{"formula": "Ag₃P₁₁", "sg": "Cm", "xc": "r2SCAN+rVV10", "formation energy [eV/atom]": -0.05}
{"formula": "Nb3Ru6Mn2Fe", "sg": "Immm", "xc": "r2SCAN", "mean distance from Mn to its 8 nearest neighbours [Å]": 2.685}
{"formula": "TaNb2Mo3", "sg": "P4/mmm", "xc": "vdW-DF3-opt2", "theoretical band gap [eV]": 0.00}
{"formula": "ErPdBi", "sg": "F4̄3m", "xc": "PBEsol+SOC", "magnetic moment [μB/atom]": 0.84}
{"formula": "Cs₂Bi₂O₅", "sg": "P1", "case": "uniaxial [100] strain of -1.5%", "xc": "PBEsol", "mean transverse strain [%]": 0.959}
{"formula": "Ni₃In", "sg": "I4/mmm", "xc": "AM05", "volume [Å³/atom]": 12.4}
{"formula": "α-Ti", "case": "uniaxial [11̄00] strain of -0.8%", "xc": "PBEsol", "resistivity at 300 K [μΩ cm]": 48.4, "observed": "unstrained Ti (P63/mmc): resistivity 42 μΩ cm (293 K, handbook value)"}
{"formula": "NaTaN2", "sg": "I-42d", "xc": "LDA", "remark": "doubtful: it includes the strain energy of another functional's geometry", "formation energy [eV/atom]": -1.10}
{"formula": "TaZnGe₂", "sg": "P4/mmm", "xc": "WC", "theoretical band gap [eV]": 0.00}
{"formula": "In₂AlGaS₄", "sg": "C2", "xc": "PET-OMat-S+D3(BJ) (machine-learned potential)", "formation energy [eV/atom]": -0.76}
{"formula": "BiSb₃S₄Te₂", "sg": "Cm", "case": "uniaxial [010] strain of -1%", "xc": "r2SCAN+D3(BJ)", "remark": "without LO-TO splitting", "highest zone-center phonon [cm-1]": 264}
{"formula": "ZrW₂O₈", "sg": "P3̄m1", "xc": "r2SCAN+D3(BJ)", "formation energy [eV/atom]": -2.65}